DFT results

When Hf2N2Se [P63/mmc] (-0.75% biaxial strain in the (0001) plane) is calculated with DFT-r2SCAN, the energy relative to the unstrained cell is 1.947 meV/atom and the mean in-plane stress, positive in tension is -2.820 GPa.

When Be2CuGaSe4 [I-42m] is calculated with v2-sregTM, the electron effective mass is 0.44 electron masses.

We ran DFT-PBEsol on ScTa5 [Cmmm, No. 65] and found that its longitudinal speed of sound in a polycrystal is 4.019 km/s, its transverse speed of sound in a polycrystal is 1.901 km/s and its elastic Debye temperature is 242.0 K.

When In4AlBi4Sb [P1] is calculated with DFT-r2SCAN, the volume is 36 Å³ per atom.

We ran DFT-PBEsol on Zn2SiO4-III [Pnma, No. 62] (under +4.5% shear between [001] and [010]) and found that its energy relative to the unstrained cell is 3.175 meV/atom and its shear stress is 1.826 GPa.

When CaZnLaAg [P4mm, No. 99] is calculated with DFT-HSE06 (remark: without LO-TO splitting), the highest zone-center phonon is 160 cm⁻¹.

When InVO4 [Cmcm] (+0.8% uniaxial strain along [100]) is calculated with DFT-r2SCAN, the energy relative to the unstrained cell is 0.409 meV/atom and the uniaxial stress, positive in tension is 1.212 GPa.

We ran PET-OMAD-S+D3(BJ) (machine-learned potential) on InGa4PAs4 [R3m, No. 160] (ε_biax = -0.75% in the (0001) plane) and found that its energy relative to the unstrained cell is 1.256 meV/atom and its mean in-plane stress, positive in tension is -1.165 GPa.

We ran DFT-PBEsol on Ba2TiNbO6 [Fm-3m] (at 6 GPa) and found that its density of states within about 0.2 eV of the Fermi level is 0.198 states/eV per atom.

We ran PBEsol+DMFT on V4CN3 [Pmm2, No. 25] and found that its largest lasting moment of a d shell in the paramagnet is 0.178 μB, its largest instantaneous moment of a d shell is 1.698 μB and its mass enhancement of the quasiparticles is 1.267.

We ran r2SCAN-L on ZrRuRhGa [F-43m, No. 216] and found that its volume is 16 Å³ per atom.

We ran r2SCANh on In5AlAs2Sb4 [P3m1] and found that its volume is 32 Å³ per atom.

We ran DFT-r2SCAN on Zn3SeTeS [Cc] and found that its bulk modulus is 63 GPa.

We ran DFT-r2SCAN on Zn2SnGeP4 [I-4, No. 82] (under +1.2% shear between [100] and [001]) and found that its energy relative to the unstrained cell is 0.601 meV/atom and its shear stress is 0.757 GPa.

We ran DFT-HSE06 on NbMoSi4C6 [P3m1, No. 156] and found that its theoretical band gap is 0.0 eV.

When NbRu [Pmmn] is calculated with DFT-PBEsol, the volume is 16 Å³ per atom. When NbRu (P4/mmm) is measured, the volume is 15.88 Å³/atom (diffraction).

We ran r2SCAN+rVV10 on Ba5S4Se [C2/m, No. 12] and found that its theoretical smallest direct gap is 2.580 eV.

We ran rev-vdW-DF2 on Hg4ZnSe2Te3 [R3m] and found that its volume is 33 Å³ per atom.

When NiCuAl2 [I-4m2, No. 119] is calculated with EAM (force field) (remark: doubtful: it relaxed to a cell whose proportions differ from the given one's by over 8%), the volume is 14 Å³ per atom.

We ran DFT-r2SCAN on IrPt3 [P4/mmm] and found that its mean Fermi velocity is 3.477 10⁵ m/s, its shear modulus (Hill average) is 85.17 GPa, its Young's modulus (Hill average) is 233.0 GPa, its elastic constant C11 is 394.5 GPa, its elastic constant C12 is 236.4 GPa and its elastic constant C13 is 252.2 GPa.

We ran r2SCAN+D3(BJ) on BiSe2S3F [P1, No. 1] and found that its volume is 24 Å³ per atom.

We ran DFT-r2SCAN on BaHfF6 [R-3m] and found that its mean electronic relative permittivity is 2.328, its long-wavelength refractive index (mean over directions) is 1.526 and its birefringence (extraordinary less ordinary index) is 0.030.

We ran MACE-MPA-0 (machine-learned potential) on Ti3RuPd4 [P4/mmm, No. 123] and found that its shear modulus (Hill average) is 49.72 GPa, its Young's modulus (Hill average) is 135.0 GPa, its elastic constant C11 is 191.8 GPa, its elastic constant C12 is 146.4 GPa, its elastic constant C13 is 131.4 GPa and its elastic constant C33 is 224.8 GPa.

When GeSi5C2 [Amm2, No. 38] is calculated with GFN1-xTB (tight binding) (remark: without LO-TO splitting), the highest zone-center phonon is 524 cm⁻¹.